Computed values

| Formula | Space group | Case | Theory | V/N [Å³ per atom] | expt. |
|---|---|---|---|---|---|
| Bi₂O₂Se | I4/mmm | [001] axis strained uniaxially by -1.5% | PET-OMAD-S (machine-learned potential) | 18 | unstrained Bi2O2Se (I4/mmm): volume = 18.49 Å³/atom (diffraction) |